DFT results

Task: estimate the GGA-PBEsol result for ordered In₀.₅Ga₀.₅Se in P4/mmm (remark: without LO-TO splitting).
Answer: highest zone-center phonon 166 cm⁻¹

Task: estimate the GGA-PBEsol result for ScHfAl₄ in F-43m (remark: without LO-TO splitting).
Answer: highest zone-center phonon 494 cm⁻¹

Q: What does PET-OMat-S (machine-learned potential) give for ordered Sn₀.₅Ge₀.₅As in I-42d (remark: doubtful: it relaxed to a cell whose proportions differ from the given one's by over 8%; without LO-TO splitting)?
A: The highest zone-center phonon is 235 cm⁻¹.

Task: estimate the GGA-PBEsol result for icosahedral boron arsenide (B₆As) (+1.5% shear deformation between [0001] and [11-20]) (remark: without LO-TO splitting).
Answer: highest zone-center phonon 1029 cm⁻¹

Task: estimate the GGA-PBEsol result for InYAl₂N₄ in P3m1 (ε_biax = +3% in the (0001) plane) (remark: without LO-TO splitting).
Answer: highest zone-center phonon 748 cm⁻¹

Q: What does PET-OMAD-S (machine-learned potential) give for Cu₂AuAl in P4/mmm (remark: without LO-TO splitting)?
A: The highest zone-center phonon is 286 cm⁻¹.

Task: estimate the Stillinger-Weber (force field) result for Hg₇Se₅Te₂ in R3m (remark: without LO-TO splitting).
Answer: highest zone-center phonon 212 cm⁻¹

Task: estimate the GGA-PBEsol result for LiInC in P6₃/mmc (remark: without LO-TO splitting).
Answer: highest zone-center phonon 541 cm⁻¹

Q: What does DFT-LDA give for RhPdIn2 in Fm-3m (remark: without LO-TO splitting)?
A: The highest zone-center phonon is 169 cm⁻¹.

Q: What does r²SCAN give for LaNiGaSi in Cmcm (remark: without LO-TO splitting)?
A: The highest zone-center phonon is 317 cm⁻¹.

Q: What does r²SCAN give for magnesium metagermanate (MgGeO₃) in Pbca ((001) plane strained biaxially by -2.25%, remaining dimensions unchanged) (remark: without LO-TO splitting)?
A: The highest zone-center phonon is 950 cm⁻¹.
Measurements on unstrained MgGeO3 (Pbca) find a highest zone-centre phonon of 903 cm⁻¹ (powder, micro-Raman spectroscopy).

Task: estimate the rVV10 result for C8H18N2O4 in C2/m (at 1.5 GPa) (remark: without LO-TO splitting).
Answer: highest zone-center phonon 3067 cm⁻¹

Task: estimate the GGA-PBEsol result for MoTi₄N₅ in I4/mmm (remark: without LO-TO splitting).
Answer: highest zone-center phonon 598 cm⁻¹

Q: What does MACE-MPA-0 (machine-learned potential) give for MgMnFe2N in P4/mmm (remark: without LO-TO splitting)?
A: The highest zone-center phonon is 503 cm⁻¹.

Task: estimate the GGA-PBEsol result for RuPd₄PtSi₃ in Amm2 (remark: without LO-TO splitting).
Answer: highest zone-center phonon 402 cm⁻¹

Task: estimate the MACE-MPA-0 (machine-learned potential) result for Mn₅Al₃ in I4/mcm (remark: without LO-TO splitting).
Answer: highest zone-center phonon 330 cm⁻¹

Q: What does CHGNet 0.3.0+D3(BJ) (machine-learned potential) give for InBiSb₂O₈ in I-4 (remark: without LO-TO splitting)?
A: The highest zone-center phonon is 632 cm⁻¹.

Q: What does GGA-PBEsol give for La₃Au₂Sn₄ in C2/m (remark: without LO-TO splitting)?
A: The highest zone-center phonon is 183 cm⁻¹.

Q: What does GGA-PBEsol give for RbMnBiCl₆ in P312 (remark: without LO-TO splitting)?
A: The highest zone-center phonon is 250 cm⁻¹.

Task: estimate the PET-OMAD-S (machine-learned potential) result for Ga₆O in R-3m (remark: without LO-TO splitting).
Answer: highest zone-center phonon 544 cm⁻¹

Task: estimate the r²SCAN result for YAgCuPb in F-43m (remark: without LO-TO splitting).
Answer: highest zone-center phonon 151 cm⁻¹

Task: estimate the MACE-MPA-0 (machine-learned potential) result for Ba₂PtHgN in P4/mmm (remark: without LO-TO splitting).
Answer: highest zone-center phonon 673 cm⁻¹

Task: estimate the PET-OMat-S (machine-learned potential) result for Hf₂FeIr₂NiAl₂ in P-4m2 (remark: without LO-TO splitting).
Answer: highest zone-center phonon 319 cm⁻¹

Q: What does MACE-MPA-0 (machine-learned potential) give for BaLiNiF₆ in C2 (remark: doubtful; without LO-TO splitting)?
A: The highest zone-center phonon is 450 cm⁻¹.